Computed values

crystal, symmetry, system, lab value, theory, average volume per atom [Å^3/atom]
Br2 Cs3 I3 Rb2, I4/mmm, +0.8% uniaxial strain along [001], -, PBEsol, 50
tungsten phosphide, P-6m2, -1.5% biaxial strain in the (0001) plane, unstrained WP (Pnma): volume 14.39 Å³/atom (diffraction), PET-OMat-S (machine-learned potential), 14